crystal	symmetry	case	experimental value	functional	remark	average volume per atom [Å³/atom]
titanium telluride TiTe$_2$	Pbcn, #60	-	TiTe2 (P-3m1): volume 26.76 Å³/atom (diffraction)	HSE	-	27
Ti2Cr	Cmcm	-	-	PET-OMAD-S (machine-learned potential)	-	15
Cu$_2$SiS$_3$	Imm2, #44	-	-	HISS+SOC	-	18
TlSiS$_3$	P-31m, #162	-	-	DFT-LDA	-	21
CsKWO$_2$F$_4$	Cm, #8	-	-	PET-MAD-S 1.6 (machine-learned potential)	-	18
CsGaS2	I4/mcm	-	CsGaS2 (C2/c): volume 30.83 Å³/atom (diffraction)	PET-OMAD-S (machine-learned potential)	-	27
HgMg3Se3Te	P3m1	+1.2% biaxial strain in the (11-20) plane	-	PBEsol+D3	-	28
niobium vanadium nitride Nb$_2$V$_4$N$_3$	C2, #5	-	-	GGA-PBEsol	-	11
zirconium rhodium germanide Zr$_2$RhGe	P2$_1$/m, #11	-	-	HSE	-	19
hafnium titanium telluride Hf$_2$TiTe$_6$	P-3m1, #164	-1% (0001) biaxial strain	-	r²SCAN+D3(BJ)-ATM	-	29
MgZnO2	P4/nmm	at 1.5 GPa	-	rigid-ion Morse (force field)	-	9
calcium gold boride Ca$_2$AuB	R3m, #160	-	-	r²SCAN	-	25
TiRu2RhAl2	Cmmm	+2.4% uniaxial strain along [010]	-	MACE-MPA-0 (machine-learned potential)	-	14
FeSi-type RuSi	-	+1.5% axial strain in the [001] direction	-	rVV10	-	14
ScIrZn$_2$ intermetallic	I4/mmm, #139	-	-	GGA-PBEsol	-	15
Pt$_2$Cu$_3$ intermetallic	R-3m, #166	+2.4% (0001) biaxial strain	-	GGA-PBEsol	-	13
Sc$_3$Ru$_3$BP$_2$	P-62m, #189	-	-	GGA-PBEsol	-	14
HfGeSe4	I41/a	+1.2% uniaxial strain along [100]	-	HSE	-	23
cadmium zinc sulfide Cd$_4$Zn$_3$S$_7$	R3m, #160	-	-	r²SCAN	-	23
β-SiC	-	-	volume 10.35 Å³/atom (diffraction)	PET-MAD-S 1.6 (machine-learned potential)	-	10
cesium potassium indium chloride CsK$_2$InCl$_6$	R3, #146	-	-	DFT-LDA	-	32
Pd6FeCoAg4	I4/mmm	-	-	EAM (force field)	not the ground state	15
vanadium phosphide VP	P-6m2, #187	-	VP (P63/mmc): volume 13.62 Å³/atom (diffraction)	r²SCAN+rVV10	-	13
titanium tin platinum selenide TiSnPtSe$_6$	P3m1, #156	+1.2% (0001) biaxial strain	-	r²SCAN+D3(BJ)	-	23